compound	space group	system	measured	functional	remark	result
(010) Cd2Se3Zn surface	Imm2, No. 44	12.6 Å film	bulk Cd2Se3Zn (alloy, P63mc): band gap = 1.99 eV (295 K, photoluminescence)	HSE06	-	calculated Eg^dir 2.123 eV
(10-11) F3KSn surface	R-3, No. 148	21.4 Å film	-	HSE06	-	avg. NN distance rNN 2.188 Å; slab thickness between the outermost nuclei 21.11 Å; minimum interatomic distance 2.032 Å
Sn6Te3Se2	C2/m	-	-	r2SCAN	-	average distance between Se and its 6 nearest neighbours 3.049 Å; average distance between Te and its 6 nearest neighbours 3.162 Å
FeCu2Al2In2	F222	-	-	r2SCAN	-	magnetization M 0.26 μ_B/atom
(11-20) F6LiPdRb surface	P312, No. 149	5.2 Å film	-	HSE06	-	VBM depth below vacuum 8.66 eV
(11-20) AlGa3P2Sb2 surface	P3m1, No. 156	6.1 Å film	-	PBEsol	-	calculated Eg^dir 0.352 eV
Ca6Ge2O	P21/c, No. 14	F replacing O, 1 in 4	-	r2SCAN	-	ΔE_sub 1.12 eV
Cl6KNa2Y	R-3, No. 148	-	-	HSE06	-	calculated energy gap 6.80 eV
Au2Pd7	P-31m, No. 162	neutral Au vacancy, 27-atom cell	-	PBEsol	-	electronic density of states near the Fermi level (within about 0.4 eV) 1.485 states/eV per atom
NiCu5In2	P4/mmm	neutral In vacancy (next to 12 Cu), 32-atom cell, from the pure elements	-	PBEsol	-	defect formation enthalpy ΔHf 1.56 eV
Cd5SeTe7Zn3	Pmm2, No. 25	-	-	mBJ	-	average electron effective mass 0.15 m₀
CuGaLa	P-62m, No. 189	-	-	PBEsol	-	ΔEf -0.43 eV/atom
(10-10) GaNNb2 surface	P63/mmc, No. 194	10.8 Å film	-	PBEsol	-	avg. NN distance rNN 2.268 Å; slab thickness between the outermost nuclei 9.518 Å; minimum interatomic distance 2.086 Å
(100) Bi2In3Sr2 surface	C2/m, No. 12	11.2 Å film	-	LDA	-	work function 3.63 eV
Cl2ILi2Tl	I-42m, No. 121	-	-	r²SCAN+rVV10	-	ΔEf -1.64 eV/atom
rock salt OZn	Fm-3m, No. 225	neutral Zn vacancy, 32-atom cell, Zn-rich	-	WC	doubtful: it includes the strain energy of another functional's geometry	defect formation enthalpy ΔHf 4.57 eV
wurtzstannite Cu2GeS4Zn	-	W replacing Ge, 1 in 4	-	r²SCAN+D3(BJ)-ATM	-	total spin magnetic moment of the cell 2 μB; maximum local spin moment 1.087 μB
CoSi4	P3121, No. 152	As replacing Si (site 2 of 3), 1 in 24	-	PBEsol	-	ΔE_sub 0.29 eV
HfMo3Si8Ti4	Pmm2, No. 25	-	-	r2SCAN	-	electronic density of states near the Fermi level (within about 0.4 eV) 0.515 states/eV per atom
SrTl	Pm-3m	-	-	PBEsol	-	electronic density of states near the Fermi level (within about 0.2 eV) 0.566 states/eV per atom; average Fermi velocity 7.784 10⁵ m/s
MnFeCo6Ga4	I4/mmm	-	-	LDA	doubtful: it includes the strain energy of another functional's geometry	formation energy referenced to the P4/mmm phases of FeCo3Ga2 and MnCo3Ga2 -1.202 meV atom⁻¹
Ba2SrReO6	C2/m	(010) surface, 8.9 Å film	-	HSE03	-	calculated energy gap 0.00 eV
AuS4V2	Imm2, No. 44	-	-	r2SCAN	-	electronic density of states near the Fermi level (within about 0.2 eV) 0.695 states/eV per atom
As2CaNi2Y	P63/mmc, No. 194	-	-	AM05	-	electronic density of states near the Fermi level (within about 0.4 eV) 0.583 states/eV per atom